First-principles data

formula  space group  system  method  average volume per atom [Å³ per atom]  experiment
Ag5Cd4  I4/mmm  -  PET-OMAD-S (machine-learned potential)  18  -
NiAs-type beryllium telluride  P6<sub>3</sub>/mmc  -  N12  19  -
TaSn<sub>2</sub>Pt<sub>2</sub>Se<sub>10</sub>  P-3m1  -  rVV10  24  -
Pd<sub>5</sub>Cu<sub>4</sub>  I4/mmm  (100) in-plane biaxial strain of -1%  HSE06  14  -
YAuOS  Cmme  -  r2SCAN  18  -
Hf<sub>3</sub>Zr<sub>3</sub>CoBi<sub>2</sub>  P-62m  (0001) in-plane biaxial strain of +0.5%  r2SCAN  22  -
zinc-blende CdSe  F-43m  +0.75% uniaxial strain along [111]  HSE06  29  unstrained CdSe (P63mc): volume 28.05 Å³/atom (diffraction)
MgMn<sub>2</sub>C  R3m  -  WC  12  -